DFT results

## ZrI4 (space group C2/c)
diffusion Monte Carlo on cohesion (with LDA's fixed nodes, against r2SCAN+rVV10) results
DMC correction to E<sub>coh</sub>: -0.08 eV per atom

## Rb2TlIn2 (space group I4/mmm)
r2SCAN+rVV10 results
shear modulus μ: 13 GPa
Young's modulus E: 33 GPa

## Tb6OsIr (space group Amm2)
DFT-r2SCAN results
remark: 4f moments left out
net magnetic moment μ: 0.0 μB/atom

## EuTl2 (space group P63/mmc)
DFT-r2SCAN results
largest site-resolved magnetic moment: 6.95 μ_B
saturation magnetic polarisation J<sub>s</sub>: 0.00 T
magnitude of the spin polarisation of the Fermi-level density of states: 0.0 %
energy by which FM order is favored over the best competing order: -4 meV per magnetic atom

## rhombohedral Fe<sub>2</sub>GaMoO<sub>6</sub> (space group No. 146)
r2SCAN+U results
decomposition energy ΔE<sub>d</sub> (compound minus competing phases): 45 meV atom⁻¹

## rhombohedral PSc<sub>2</sub>Y<sub>7</sub> (space group No. 166)
DFT-r2SCAN results
ρ<sub>calc</sub>: 4.06 g/cm3
decomposition energy ΔE<sub>d</sub> (compound minus competing phases): 77 meV atom⁻¹
cohesion energy: 4.33 eV per atom
electronic DOS g(E<sub>F</sub>): 0.70 per eV per atom

## monoclinic CsO<sub>4</sub>Pb<sub>2</sub> (space group No. 10), no spin
DFT-r2SCAN results
calculated band gap E<sub>g</sub>: 0.0 eV

## olivine ferric orthophosphate (space group No. 62)
r2SCAN+rVV10 results
net magnetic moment μ: 0.0 μB/atom

## orthorhombic Au<sub>4</sub>FO<sub>8</sub>Rb<sub>5</sub> (space group No. 47)
DFT-r2SCAN results
cell volume per atom: 17 A^3/atom

## triclinic BrClI<sub>6</sub> (space group No. 1)
DFT-HSE06 results
calculated smallest valence-to-conduction band separation at the same k-point: 1.97 eV

## orthorhombic Fe<sub>2</sub>RbS<sub>2</sub>Se (space group No. 63)
DFT-r2SCAN results
cell volume per atom: 25 A^3/atom

## rhombohedral calcium monouranate
DFT-r2SCAN results
net magnetic moment μ: 0.0 μB/atom

## triclinic (C<sub>4</sub>H<sub>8</sub>S<sub>2</sub>)(Br<sub>2</sub>) (space group No. 2)
r2SCAN+D4 results
ρ<sub>calc</sub>: 2.21 g/cm3
decomposition energy ΔE<sub>d</sub> (compound minus competing phases): 70 meV atom⁻¹

## orthorhombic BaGd<sub>2</sub>NiO<sub>5</sub> (space group No. 71)
r2SCAN+U results
cell volume per atom: 14 A^3/atom
measured: volume 14.07 Å³/atom (diffraction)

## rhombohedral B<sub>2</sub>NaNbO<sub>6</sub> (space group No. 148)
DFT-r2SCAN results
calculated band gap E<sub>g</sub>: 3.8 eV

## NaMnO2 (space group Pmmn), element: Na
DFT-r2SCAN results
energy above hull after full Na removal: 175 meV atom⁻¹

## monoclinic GaO<sub>6</sub>SbSr<sub>2</sub> (space group No. 12)
DFT-r2SCAN results
ΔE<sub>f</sub>: -2.5 eV per atom

## monoclinic AsCoO<sub>5</sub>V (space group No. 15)
r2SCAN+U results
ρ<sub>calc</sub>: 4.65 g/cm3
decomposition energy ΔE<sub>d</sub> (compound minus competing phases): 34 meV atom⁻¹

## orthorhombic CsFeOSe (space group No. 46), transition: Néel
r2SCAN linear response, Monte Carlo results
Néel temperature from linear-response theory: 1063 K

## rhombohedral zinc iron oxide (space group No. 160)
r2SCAN+U results
ΔE<sub>f</sub>: -1.7 eV per atom
measured: ZnFe2O4 (Fd-3m): formation enthalpy -1.733 eV/atom (298 K)

## Mg2TeSe (space group P-6m2)
DFT-r2SCAN results
cell volume per atom: 23 A^3/atom

## Cs2HgCl4 (space group I4/mmm)
DFT-HSE06 results
calculated band gap E<sub>g</sub>: 2.5 eV

## triclinic Ag<sub>3</sub>F<sub>12</sub>K<sub>5</sub> (space group No. 2)
DFT-r2SCAN results
cell volume per atom: 17 A^3/atom

## CuCl2 (space group P21/c)
r2SCAN+rVV10 results
cell volume per atom: 20 A^3/atom
measured: CuCl2 (C2/m): volume 21.92 Å³/atom (diffraction)